| crystal | symmetry | system | theory | remark | result | measured |
|---|---|---|---|---|---|---|
| Ce2ZrSe6 | P-3m1, trigonal | - | SevenNet-0 (machine-learned potential) | doubtful: it relaxed to a cell whose proportions differ from the given one's by over 8% | bulk elastic modulus 57 GPa | - |
| Fe4Co3Pt | Cmmm, orthorhombic | +1% uniaxial strain along [010] | EAM (force field) | - | ΔE vs. the undeformed cell 0.345 meV per atom; applied uniaxial stress (σ > 0 for tension) 0.964 GPa | - |
| HfSiCSn | P3m1, trigonal | - | DFT-LDA | - | density of states within about 0.2 eV of the Fermi energy 0.387 states/eV per atom | - |
| simple cubic Si | - | - | GGA-PBE | - | cell volume per atom 16 Å³/atom | Si (Fd-3m): volume 20.02 Å³/atom (298 K, diffraction) |
| CoS2 | Pa-3 | - | r²SCAN | - | density of states within about 0.4 eV of the Fermi energy 0.335 states/eV per atom; spin polarization P close to the Fermi level 89.53 %; largest atomic spin magnetic moment 0.937 Bohr magnetons | ordered moment 0.85 μB (for Co, neutron diffraction) |
| NaLiSi2 | Imm2, orthorhombic | - | SCAN | doubtful: it includes the strain energy of another functional's geometry | enthalpy of formation 0.3 eV atom⁻¹ | - |
| RuCoPtSi6 | Imm2, orthorhombic | - | PET-OMat-S (machine-learned potential) | - | G_VRH 55.48 GPa; E_VRH 148.0 GPa | - |
| SnGeSTe | R3m, rhombohedral | - | HSE06@PBE | - | computed electronic band gap 0.6 eV | - |
| TiSi2 | Fm-3m, cubic | - | GGA-PBEsol | - | calculated density 3.411 g/cm^3; mean NN distance 2.543 Å; lattice parameter a 5.873 Å; ⟨d⟩ from the Ti site to its 8 NNs 2.543 Å | TiSi2 (orthorhombic, Fddd): density 4 g/cm³ |
| Nd2CuO4-type La2PdO4 | - | at 2 GPa | LDA+U | - | computed electronic band gap 0.0 eV | - |
| Sc2Ni2SnTe | R3m, rhombohedral | - | DFT-LDA | doubtful: the gap is so narrow that the bands may be inverted | harmonic average of the effective mass of holes over crystal directions 0.419 m_0 | - |
| 2H-WS2 | - | +3% biaxial strain in the (0001) plane | DFT-LDA | - | harmonic average of the effective mass of holes over crystal directions 0.542 m_0; ΔE vs. the undeformed cell 28.32 meV per atom; average in-plane normal stress (+ tensile, − compressive) 8.516 GPa | WS2 (single layer, P63/mmc): hole mass 0.4 m_e (monolayer, film, 110 K, ARPES) |